Simulation summary

CrB-type HfAl (Cmcm) by DFT (LDA) (remark: doubtful: it includes the strain energy of another functional's geometry) → formation enthalpy -0.40 eV/atom [experimental value: formation enthalpy = -79.79 kJ/mol, or -0.4135 eV/atom (direct synthesis calorimetry)]